{"formula": "orthorhombic TlFe2Se2", "sg": "No. 63", "xc": "r2SCAN", "shear modulus G [GPa]": 19, "modulus of elasticity [GPa]": 51}
{"formula": "orthorhombic Ti3GaO", "sg": "No. 63", "xc": "r2SCAN", "density ρ [g/cc]": 5.67, "energy relative to competing phases [meV per atom]": -21, "E_coh [eV per atom]": 5.40, "total density of states (TDOS) at E_F [per eV per atom]": 0.65}
{"formula": "monoclinic Pt2Se3", "sg": "No. 12", "xc": "r2SCAN", "density ρ [g/cc]": 9.69, "energy relative to competing phases [meV per atom]": 144, "E_coh [eV per atom]": 4.08, "total density of states (TDOS) at E_F [per eV per atom]": 0.25}
{"formula": "cobalt aluminum oxide spinel", "xc": "HSE06", "heat of formation [eV per atom]": -2.74, "expt.": "formation enthalpy = -1948.9 kJ/mol (298 K)"}
{"formula": "orthorhombic Ga3BO6", "sg": "No. 62", "case": "temperature: 300", "xc": "Boltzmann equation in the hybrid HSE06", "average κ_L at 300 K (HSE06, BTE) [W/(m·K)]": 4.65, "phonon thermal conductivity κ_ph at 300 K in the direction of poorest heat conduction, calculated with HSE06 [W/(m·K)]": 4.15, "ratio of maximum to minimum directional lattice thermal conductivity at 300 K from the Boltzmann transport equation with HSE06": 1.27, "mean frequency-normalised phonon linewidth at 300 K from HSE06 Boltzmann transport [%]": 2.07, "wave-like tunneling fraction of κ_L at 300 K from the Boltzmann transport equation with HSE06 [%]": 12.14}
{"formula": "orthorhombic HgZn2S3", "sg": "No. 36", "xc": "r²SCAN+rVV10", "K_0 [GPa]": 74}
{"formula": "rhombohedral Li7SbO6", "sg": "No. 146", "xc": "r²SCANh, of the electrons alone, at long wavelengths", "optical anisotropy Δn": 0.024, "refr. index": 1.703}
{"formula": "N-Nb2O5", "sg": "C2/m", "xc": "r²SCAN+rVV10", "heat of formation [eV per atom]": -2.91, "expt.": "Nb2O5 (phase not stated): formation enthalpy = -1940 kJ/mol (298 K)"}
{"formula": "orthorhombic CuCdGaS3", "sg": "No. 20", "xc": "HSE06", "heat of formation [eV per atom]": -0.73}
{"formula": "beta′-molybdic oxide", "sg": "No. 14", "xc": "HSE06", "calculated electronic band gap [eV]": 2.83, "expt.": "MoO3 (orthorhombic alpha-MoO3, Pnma): band gap = 3.2 eV"}
{"formula": "trigonal Li3Cu4Al2", "sg": "No. 164", "xc": "r2SCAN", "volume [Å3/atom]": 12.7}
{"formula": "orthorhombic Ba2UN3", "sg": "No. 67", "xc": "r2SCAN", "volume [Å3/atom]": 21.3}
{"formula": "Zr4AlGe", "sg": "I422", "xc": "r2SCAN", "heat of formation [eV per atom]": -0.60}
{"formula": "orthorhombic Ba2CeCu4O8", "sg": "No. 65", "xc": "r²SCAN+U", "heat of formation [eV per atom]": -1.98}
{"formula": "monoclinic InNb3O9", "sg": "No. 14", "xc": "r²SCAN+rVV10", "density ρ [g/cc]": 5.36, "energy relative to competing phases [meV per atom]": 99, "E_coh [eV per atom]": 6.40}
{"formula": "HfSe3", "sg": "P21/m", "xc": "rev-vdW-DF2", "total magnetic moment per atom [μB per atom]": 0.00}